Calculations on tetragonal PdV₈ in I4/mmm with PET-OMat-S (machine-learned potential) yield a mean atomic volume of 13.6 A^3/atom. Calculations on orthorhombic ordered PbSi₁.₅Ge₂.₅ in Imm2 with PET-OMAD-S (machine-learned potential) yield a mean atomic volume of 24.8 A^3/atom. Calculations on tetragonal Ni₃CuBa₂P₈ in P4̄m2 with GGA-PBEsol yield a mean atomic volume of 17.5 A^3/atom. With mBEEF, we obtain for tetragonal Pt₅TiP in P4/mmm a mean atomic volume of 14.7 A^3/atom. Calculations on CaVCrB6 in Imm2 with HSE yield a mean atomic volume of 9.3 A^3/atom. With rev-vdW-DF2, we obtain for monoclinic Mo₂W₂SeTe₇ in Cm a mean atomic volume of 25.1 A^3/atom. With rev-vdW-DF2, we obtain for rhombohedral PbFeO₃ in R3̄ a mean atomic volume of 14.6 A^3/atom. Calculations on CoGa2Al6 in Immm with GGA-PBEsol yield a mean atomic volume of 16.9 A^3/atom. With HISS, we obtain for MnCo5Ni4 in Pmmm (remark: doubtful) a mean atomic volume of 12.6 A^3/atom. With PET-OMAD-S (machine-learned potential), we obtain for orthorhombic Ga₂Nb₃Ti in Cmmm a mean atomic volume of 16.3 A^3/atom. With rev-vdW-DF2, we obtain for monoclinic SnPd₂Ag₃ in C2 a mean atomic volume of 17.6 A^3/atom. Calculations on tetragonal Al₂Ir₃Mo in P4/mmm with GGA-PBEsol yield a mean atomic volume of 13.7 A^3/atom. With r²SCAN, we obtain for monoclinic RhPd₃La₄ in Cm a mean atomic volume of 25.0 A^3/atom. Calculations on monoclinic BaSiGe in P2/c with r²SCAN yield a mean atomic volume of 26.7 A^3/atom. With GGA-PBEsol, we obtain for orthorhombic HgSe (mercury(II) selenide) in Pmn2₁ a mean atomic volume of 26.7 A^3/atom. Measurements on HgSe (F-43m) find a volume of 28.07 Å³/atom (diffraction). With r²SCAN, we obtain for rhombohedral Co₂Ir₃ in R3̄m a mean atomic volume of 13.1 A^3/atom. Calculations on CoC in Fm-3m with HSE yield a mean atomic volume of 7.7 A^3/atom. Calculations on Co2Pt5Ni3 in C2/m with PET-OMat-S (machine-learned potential) yield a mean atomic volume of 13.4 A^3/atom. Calculations on rhombohedral TlRbI₂ in R3̄m with HSE yield a mean atomic volume of 48.4 A^3/atom. With GGA-PBEsol, we obtain for Sn9Ge3Si8 in C2 (remark: doubtful: it relaxed to a cell whose proportions differ from the given one's by over 8%) a mean atomic volume of 26.6 A^3/atom. Calculations on Cs2LiFeCl6 in Fm-3m with PET-OMat-S (machine-learned potential) (remark: not the ground state) yield a mean atomic volume of 27.2 A^3/atom. Calculations on monoclinic In₅Se in Cm with GGA-PBEsol yield a mean atomic volume of 26.3 A^3/atom. With r2SCAN+rVV10, we obtain for SrAuBi in F-43m a mean atomic volume of 29.7 A^3/atom. As measured, SrAuBi (P63/mmc) has a volume of 28.80 Å³/atom (diffraction). With GGA-PBEsol, we obtain for Ga3NAsSb in Cm a mean atomic volume of 19.8 A^3/atom. Calculations on rhombohedral GaTe (gallium monotelluride) in R3̄m with HSE06+D3 yield a mean atomic volume of 31.0 A^3/atom. As measured, GaTe (C2/m) has a volume of 29.94 Å³/atom (diffraction). With r2SCAN+D3(BJ), we obtain for rhombohedral Al₂InB₂As₅ in R3m a mean atomic volume of 20.0 A^3/atom. Calculations on monoclinic Zn₄SrO₅ in C2/m with r²SCAN yield a mean atomic volume of 11.5 A^3/atom. Calculations on orthorhombic InZr₅ in Cmmm with GGA-PBEsol yield a mean atomic volume of 21.9 A^3/atom. Calculations on orthorhombic GaSc₃O in Pmmm with r²SCAN yield a mean atomic volume of 16.8 A^3/atom. With PET-OMAD-S (machine-learned potential), we obtain for hexagonal ScCsS₂ in P6₃/mmc a mean atomic volume of 24.7 A^3/atom. With HSE, we obtain for β-gallium sesquiselenide a mean atomic volume of 25.3 A^3/atom. Measurements on Ga2Se3 (Cc) find a volume of 24.56 Å³/atom (diffraction). Calculations on tetragonal Ag₄RhSc₅ in P4/mmm with r²SCAN yield a mean atomic volume of 19.2 A^3/atom.